DFT results

We ran r2SCAN+rVV10 on BiSbTe2 (P3m1) and found that its V/N is 34.4 Å³/atom.
We ran r2SCAN+rVV10 on CsNaLiP (R3m) and found that its V/N is 30.1 Å³/atom.
When Fr2AgCmF6 (Fm-3m) is calculated with DFT-r2SCAN, the V/N is 21.1 Å³/atom.
When Li2ThI6 (P-31c) is calculated with r2SCAN+rVV10, the V/N is 37.0 Å³/atom.
We ran r2SCAN+U on Na2MnGeCl6 (R3) and found that its V/N is 24.1 Å³/atom.
We ran DFT-r2SCAN on CsNiHfS3 (P-1) and found that its V/N is 24.4 Å³/atom.
We ran DFT-r2SCAN on La2Cu3InSn4 (P-4m2) and found that its V/N is 22.9 Å³/atom.
When ScIrPtZn (F-43m) is calculated with DFT-r2SCAN, the V/N is 15.3 Å³/atom.
When Rb3TlPu2Te6 (C2/m) is calculated with r2SCAN+rVV10, the V/N is 38.8 Å³/atom.
We ran DFT-r2SCAN on La3MgCu2 (P4/mmm) and found that its V/N is 26.7 Å³/atom.
We ran DFT-r2SCAN on CaBi2RhO6 (P21/c) and found that its V/N is 13.7 Å³/atom.
When CdBeSe2 (Cm) is calculated with DFT-r2SCAN, the V/N is 22.3 Å³/atom.
When ScHfGa3 (Cmcm) is calculated with DFT-r2SCAN, the V/N is 17.8 Å³/atom.
We ran r2SCAN+rVV10 on Na2SrI2Br2 (C2/m) and found that its V/N is 34.7 Å³/atom.
We ran DFT-r2SCAN on CaAs2O6 (P63/mcm) and found that its V/N is 11.6 Å³/atom.
When Li3FeIrO5 (P-1) is calculated with r2SCAN+U, the V/N is 9.0 Å³/atom.
We ran DFT-r2SCAN on Sc3ZrIr (C2/m) and found that its V/N is 21.1 Å³/atom.
When Sc6Zr2Ti (P42/mnm) is calculated with DFT-r2SCAN, the V/N is 23.6 Å³/atom.
We ran r2SCAN+rVV10 on DyAl3Cl12 (P3112) and found that its V/N is 29.5 Å³/atom. As measured, DyAl3Cl12 (P3112) has a volume of 31.05 Å³/atom (diffraction).
We ran DFT-r2SCAN on Pu(PO4)F (Pnma) and found that its V/N is 13.5 Å³/atom.
When Mg2Ag3Al (Cmcm) is calculated with DFT-r2SCAN, the V/N is 17.6 Å³/atom.
When Fe19Si12O48 (P-1) is calculated with r2SCAN+U, the V/N is 11.0 Å³/atom.
We ran r2SCAN+U on CoP3O9 (P-1) and found that its V/N is 12.1 Å³/atom.
We ran DFT-r2SCAN on Cu2TaGe (P4/mmm) and found that its V/N is 13.9 Å³/atom.